With r2SCAN+rVV10, from the optical spectrum, we obtain for In4BiTe3 (space group I4/mmm) (wavelength: 633, thickness: 10) an intraband plasma frequency of 6.05 eV.
Calculations on Ca6PbO8 (space group Fm-3m) with Boltzmann equation in r2SCAN yield a ratio of coherence conductivity κ_c to total lattice thermal conductivity κ_L at room temperature (BTE with the r2SCAN functional) of 4.23 %, a κ_L,max/κ_L,min at room temperature (r2SCAN, BTE) of 1.00, a lattice thermal conductivity along the least conductive direction at room temperature (BTE, r2SCAN) of 7.67 W m⁻¹ K⁻¹, a r2SCAN BTE mode-averaged phonon linewidth normalized by frequency at room temperature of 1.88 % and an average lattice thermal conductivity at room temperature (r2SCAN) of 7.67 W m⁻¹ K⁻¹.
Calculations on zirconium diselenide (ZrSe2) (space group P-3m1) with AMSET without the carriers' screening of phonons (r2SCAN's bands fitted to HSE06's, with spin-orbit coupling) yield an electrical conductivity at an electron concentration of 10¹⁹ cm⁻³ and 900 K (AMSET) of 29 S/cm.
Calculations on the zinc-blende cadmium sulfide (110) surface (space group F-43m) with r²SCAN yield an ionization energy of 6.26 eV. Experiment gives CdS (phase not stated) an ionisation energy of 6.7 eV (single crystal, (110) face, 1x1 surface).
Calculations on Mn2Cu3Sr4O4S4 (space group Ibam) with PBEsol+DMFT at 600 K, paramagnetic, with an assumed rate for phonons yield a ρ_DMFT(600 K) of 1944 uOhm cm and a thermoelectric power calculated within DMFT at 600 K of -4.7 μV/K.
Calculations on SnHfO4 (space group Cmmm) with HSE yield a calculated E_gap of 4.17 eV.
Calculations on AcNaS2 (space group R-3m) with HSE yield a calculated direct band gap of 4.04 eV, a calculated band gap with SOC of 3.68 eV, a density of 4.76 g/cm^3 and an energy above the lowest-energy combination of other phases of 8 meV per atom.
Calculations on Ti3La4O12 (space group R-3) with an optimally tuned hybrid with spin-orbit coupling yield a calculated E_gap of 4.81 eV. As measured, Ti3La4O12 (R-3) has a band gap of 3.95 eV (powder, diffuse reflectance onset).
With AMSET without the carriers' screening of phonons (r2SCAN's bands fitted to HSE06's, with spin-orbit coupling), we obtain for ThNiSn (space group F-43m) a μ_h (AMSET, 600 K) of 366 cm²/(V s), an AMSET power factor S²σ at optimal hole doping at 600 K of 95.2 μW/(cm K²), a Seebeck coefficient calculated with AMSET at 600 K and a hole concentration of 10¹⁹ cm⁻³ of 170 μV/K, a peak p-type ZT at 600 K with an assumed lattice thermal conductivity of 1.00, a hole mobility μ_h at 600 K along the second-highest-mobility axis (AMSET) of 366 cm²/(V s) and a 1/τ_POP (holes, pure crystal, 600 K) of 14.7 per ps.
Calculations on Cd4SrLi (space group P6/mmm) with Meep, on r2SCAN yield a wire-grid polarizer extinction ratio at 248 nm of 11.1 dB and an optical transmission through the wire-grid polarizer (WGP) at 248 nm of 37 %.
With r²SCAN, we obtain for the BiSc2Te (210) surface (space group Pbcm) a workfunction of 4.16 eV.
Calculations on Nb2VC2 (space group C2/m) with isotropic Eliashberg theory in r2SCAN yield an isotropic Eliashberg T_c of 0.3 K.
Calculations on Yb4OF6 (space group P42/nmc) with r²SCAN yield a volume per atom of 14.9 Å³/atom.
Calculations on HfTi2C (space group Cmmm) with r²SCAN yield a G-modulus of 77 GPa and a Young's modulus of 194 GPa.
With phonons alone in PBEsol, at 300 K, we obtain for ordered ZrGe1.5Si0.5 (space group Pmma) an electron λ_mfp(300 K) of 12.4 nm.
Calculations on the Mo2ScTlO8 (0001) surface (space group P-3m1) with r2SCAN+rVV10 (remark: may be polar) yield an E_surf of 0.70 J/m².
With r2SCAN, from the elastic constants, we obtain for LaLiF4 (space group I41/a) a polycrystalline longitudinal sound velocity of 4.91 km/s, a transverse elastic wave velocity v_t of the polycrystalline material of 2.40 km/s and an elastic Debye temperature of 332 K.
With r2SCAN+rVV10, we obtain for spinel silver molybdate a density of 6.32 g/cm^3, an energy above the lowest-energy combination of other phases of -17 meV per atom and a cohesive energy (E_coh) of 4.72 eV atom⁻¹. In experiments on it, the density is 6.18 g/cm³ (cubic, 298 K).
Calculations on Ta3BiO9 (space group P21/m) with the Bethe-Salpeter equation (on r2SCAN's bands, from G0W0's gap) yield a calculated energy of the lowest optically active exciton (with E_g from G0W0) of 4.52 eV.
With Boltzmann transport at a constant relaxation time (r2SCAN's bands fitted to HSE06's, with spin-orbit coupling), we obtain for Ag2CdSnS4 (space group Pmn21) (temperature: 600, bands: hse06, doping: 19) a thermopower at n = 10¹⁹ cm⁻³ and T = 600 K within the constant scattering time approximation of -178 μV/K, an electron inertial (conductivity) effective mass at 600 K for n = 10¹⁹ cm⁻³ of 0.21 m_e, a Fermi surface complexity factor at an electron concentration of 10¹⁹ cm⁻³ and 600 K of 0.8, an n-type PF_max (600 K, τ = 10 fs) of 4.5 μW/(cm K²), an n-type PF_max (best axis, 600 K, τ = 10 fs) of 4.7 μW/(cm K²) and a thermoelectric power factor (PF) anisotropy ratio, best/worst axis, with electron doping optimized for the best axis (T = 600 K) of 1.1.
With r²SCAN, we obtain for Ti3Si2 (space group P4/mbm) a total magnetic moment per atom of 0.00 Bohr magnetons per atom.
Calculations on ThCu2Ba2Se5 (space group C2/m) with r2SCAN+rVV10 yield a volume per atom of 26.3 Å³/atom.
With AMSET without the carriers' screening of phonons (r2SCAN's bands fitted to HSE06's, with spin-orbit coupling), we obtain for InSe3 (space group P1) a ratio of POP to total scattering rate for electrons in the pristine crystal at T = 600 K of 91 %, a ratio of the maximum n-type power factor along the best axis to the worst-axis power factor at the same carrier concentration (AMSET, 600 K) of 3.8, a peak n-type thermoelectric power factor S²σ at 600 K along the most favorable axis, from AMSET of 12.9 μW/(cm K²), an electrical conductivity at an electron concentration of 10¹⁹ cm⁻³ and 600 K (AMSET) of 47 S/cm and an electron drift mobility μ computed using AMSET at a carrier density of 10¹⁹ cm⁻³ and 600 K of 29 cm²/(V s).
Calculations on the K5Sb2P2 (001) surface (space group C2/m) with r²SCAN (remark: perhaps lowered by a distortion) yield an E_surf of 0.24 J/m².
Calculations on HgTl2In (space group Cmmm) with r²SCAN yield a volume per atom of 28.4 Å³/atom.
Calculations on InGeAs (space group Imm2) with TASK yield a calculated E_g,dir^TASK − E_g,fund^TASK of 0.00 eV.
Calculations on Be2Mg (space group P6/mmm) with r²SCAN yield a formation enthalpy of 0.34 eV atom⁻¹.
Calculations on Pd5Se4 (space group P21/c) with r²SCAN yield a volume per atom of 18.8 Å³/atom.
With r2SCAN+rVV10, we obtain for InGeSe3 (space group R-3) an incompressibility of 32 GPa.
Calculations on the Sc3As2Te (110) surface (space group I4/mmm) with r²SCAN yield an E_surf of 0.51 J/m².
With r2SCAN+U, we obtain for Fe2Mg3O7 (space group Cmc21) a volume per atom of 9.8 Å³/atom.
With phonons alone in PBEsol, with the spins held in order, at 300 K, we obtain for L12 triiron aluminide an electron MFP for e-ph scattering ℓ_e-ph(300 K) of 11.4 nm and an intrinsic (phonon-limited) resistivity ρ at room temperature of 19.47 uOhm cm. Experimentally, Fe3Al (Fm-3m) has a resistivity of 80 μΩ cm.